r²SCAN predicts that Ti$_{3}$Mo$_{3}$B$_{4}$ (113) [Amm2] has a surface formation energy of 3.23 J m-2.
r²SCAN gives Zr$_{4}$Co$_{2}$In$_{5}$ (100) [P2/m] an E$_{vac}$ − E$_{F}$ of 4.48 eV.
r²SCAN predicts that MgZr$_{2}$N$_{3}$ [Pnma] has a theoretical density of 5.96 g/cm^3, a ΔE vs. competing phases of 5 meV/atom, an atomisation energy per atom of 6.31 eV/atom and a total DOS at the Fermi energy of 0.16 per eV per atom.
r²SCAN+rVV10 predicts that Pb$_{4}$GeTeS$_{4}$ [R3m] has a formation energy per atom of -0.52 eV/atom.
r²SCAN gives Zr$_{4}$Ir$_{2}$N [Fd-3m] a formation energy per atom of -1.20 eV/atom.
HSE06 predicts that Bi3O2Te3 [I4/mmm] has a calculated band-gap energy of 0.24 eV.
r²SCAN predicts that Tb$_{4}$GeSi$_{3}$ [Pmm2] (remark: 4f moments left out) has a net spin moment of 0.00 μB/atom.
r²SCAN+rVV10 predicts that K$_{3}$SbTe$_{3}$ [P2$_{1}$3] has a mean atomic volume of 39.2 Å³ per atom. Experiment gives it a volume of 40.09 Å³/atom (diffraction).
HSE06 with independent particles, at 589 nm predicts that ZnAl$_{2}$GeN$_{4}$ [I-42m] (wavelength: 589) has a HSE06 refractive index at 589 nm (for photon energies below the direct gap) of 2.14 and a HSE06 birefringence at 589 nm (if below the direct band gap) of 0.008.
r²SCAN+rVV10, against HSE06's band edges gives Mg-site In (InMg) in MgZn$_{4}$Te$_{5}$ [P3m1] a donor ionization energy of 0.64 eV, a defect acceptor level above the valence band edge of 1.65 eV and a depth ΔE of the deepest defect level from the closer of E$_{c}$ and E$_{v}$ of 0.64 eV.
RPBE predicts that Pt$_{4}$Ag$_{5}$ (301) [I4/mmm] has an energy of oxygen adsorption with the revised Perdew–Burke–Ernzerhof (RPBE) functional of 1.649 eV, a RPBE E$_{ad}$(OOH) of 3.83 eV and a relative adsorption energy E$_{ad}$(O) − E$_{ad}$(OOH) at the RPBE level of -2.18 eV.
r²SCAN+rVV10 gives NpI3 [Cmcm] an interlayer sliding barrier of 5.00 meV Å⁻² and a sliding barrier ΔE$_{slide}$ (larger value if there are two inequivalent gaps) of 5.00 meV Å⁻².
r²SCAN predicts that Mg$_{2}$CdTe$_{3}$ [Cc] has a net spin moment of 0.00 μB/atom.
r²SCAN predicts that Sr$_{2}$Ge$_{2}$Bi [Cmmm] has a mean atomic volume of 29.0 Å³ per atom.
r²SCAN+rVV10 predicts that Pt$_{4}$Sn$_{5}$ [P6$_{3}$/mmc] has a shear modulus of elasticity of 43 GPa and an elastic modulus (E) of 118 GPa.
HSE06+D3 predicts that chalcopyrite-type LiPN$_{2}$ has a mean atomic volume of 8.9 Å³ per atom. Experiment gives it a volume of 9.31 Å³/atom (diffraction).